Crystal, Symmetry, Theory, Remark, Result, observed
tetragonal Mg2AuRh, P4/mmm, PBEsol, -, "basal-plane ρλ 21.13 10⁻¹⁶ Ω m²; ρλ figure of merit for c-axis transport 12.55 10⁻¹⁶ Ω m²; Poisson's ratio (Voigt–Reuss–Hill average) 0.321; speed of sound (longitudinal, polycrystalline) 4.367 km s⁻¹; S-wave velocity of the polycrystalline material 2.242 km s⁻¹; elastic Debye temperature θ_D 298.6 K", -
rhombohedral HfNb2C2, R-3m, r2SCAN-L, -, theoretical band gap 0.00 eV, -
trigonal Au2ZnGa2, P-3m1, PBEsol, -, K_0 100 GPa, -
tetragonal MnAg2, P4/nmm, HSE06, not the ground state; doubtful, "C33 88.04 GPa; C44 41.68 GPa; Poisson's ratio (Voigt–Reuss–Hill average) 0.354; speed of sound (longitudinal, polycrystalline) 3.598 km s⁻¹; S-wave velocity of the polycrystalline material 1.710 km s⁻¹; elastic Debye temperature θ_D 219.3 K", -
tetragonal MgSb2, I4_122, optB86b-vdW, doubtful, electron band mass 0.17 m₀, -
cubic CoGaGe, F-43m, PBEsol, -, E_form -0.21 eV atom⁻¹, -
La2Zr2O7, C2/m, AM05, -, E_form -3.45 eV atom⁻¹, "La2Zr2O7 (Fd-3m): formation enthalpy = -4102 kJ/mol (powder, 298 K, high-temperature oxide melt drop solution calorimetry)"
tetragonal Sr2Cd2SiGe, P4mm, PBEsol, doubtful, ρ(300 K) 71.9 uOhm cm, -